DFT results

Calculations on intermetallic Pt7In (Fm-3m, No. 225) with DFT (LDA) yield a computed band-gap energy of 0.00 eV.
With AK13, we obtain for BWO (C2/m, No. 12) (under uniaxial strain of -4.5% in the [010] direction, other dimensions fixed) a computed band-gap energy of 2.35 eV.
With DFT-HSE06, we obtain for Pb2Pt2SSe3 (P4mm, No. 99) a computed band-gap energy of 0.00 eV.
Calculations on Ga2B4As3Sb3 (P3m1, No. 156) with evGW0@r²SCAN yield a computed band-gap energy of 0.99 eV.
Calculations on BiSbS3 (C2/m, No. 12) (with the lattice vectors of BiSbSe3) with rev-vdW-DF2 yield a computed band-gap energy of 0.53 eV.
With HISS+SOC, we obtain for elemental silver (R-3m, No. 166) a computed band-gap energy of 0.00 eV. Measurements on Ag (Fm-3m) find a band gap of 0 eV (a metal, no gap).
Calculations on YFeC2 (yttrium iron carbide) (P4/nmm, No. 129) with OFR2 yield a computed band-gap energy of 0.00 eV.
Calculations on LaZn3Al (I4mm) (+0.8% uniaxial strain along [110]) with WC yield a computed band-gap energy of 0.00 eV.
Calculations on NaBaTiBiO6 (F-43m, No. 216) (biaxially strained by -0.5% in the (001) plane) with GW (G0W0@PBE) yield a computed band-gap energy of 2.50 eV.
Calculations on SrAuAl (Pnma) (on the lattice of CaAuAl) with DFT-r2SCAN yield a computed band-gap energy of 0.00 eV.
Calculations on intermetallic LaAg2Ga2 (I4/mmm, No. 139) with BEEF-vdW yield a computed band-gap energy of 0.00 eV.
With HISS, we obtain for Hf2ZrO (hafnium zirconium oxide) (Cc, No. 9) a computed band-gap energy of 0.00 eV.
With DFT-HSE06, we obtain for pyrite-type silicon dioxide (Pa-3, No. 205) a computed band-gap energy of 6.65 eV. Experiment gives SiO2 (phase not stated) a band gap of 9.0 eV (300 K).
With SG4, we obtain for WMo3SSe7 (P3m1, No. 156) a computed band-gap energy of 0.58 eV.
Calculations on Cs2SnGeI6 (R3m, No. 160) with rev-vdW-DF2 yield a computed band-gap energy of 0.31 eV. When Cs2SnGeI6 (alloy, R3m) is measured, the band gap is 1.5 eV (film, optical absorption).
With DFT (LDA), we obtain for Cd3Al2O6 (cadmium aluminum oxide) (R3m, No. 160) a computed band-gap energy of 0.00 eV.
With PBEsol+DMFT, we obtain for hexagonal palladium monotelluride (shear strain of +3.38% between the [1-100] and [0001] directions) a computed band-gap energy of 0.00 eV. In the lab, unstrained PdTe (NiAs type, P63/mmc) shows a band gap of 0 eV (a metal, no gap).
Calculations on SrGaTaO5 (C2/c) (-1.5% uniaxial strain along [010]) with DFT-HSE06 yield a computed band-gap energy of 5.26 eV.
Calculations on CdSiS (P3m1, No. 156) with DFT-HSE06 yield a computed band-gap energy of 0.63 eV.
Calculations on intermetallic Hf6Co4Cu5Au (Amm2, No. 38) with WC yield a computed band-gap energy of 0.00 eV.
Calculations on Zn2InSb2 (zinc indium antimonide) (I4/mmm, No. 139) (biaxially strained by -1.2% in the (110) plane) with DFT-r2SCAN yield a computed band-gap energy of 0.00 eV.
With RS-DDH, we obtain for K2CdSiTe4 (I-42m, No. 121) (biaxially strained by +3% in the (110) plane) a computed band-gap energy of 2.21 eV.
Calculations on Pb4GaTaO8 (lead gallium tantalum oxide) (Cmmm, No. 65) with mBJ yield a computed band-gap energy of 2.72 eV.
Calculations on intermetallic Mo6RhPd (Pm-3, No. 200) with DFT-PBEsol yield a computed band-gap energy of 0.00 eV.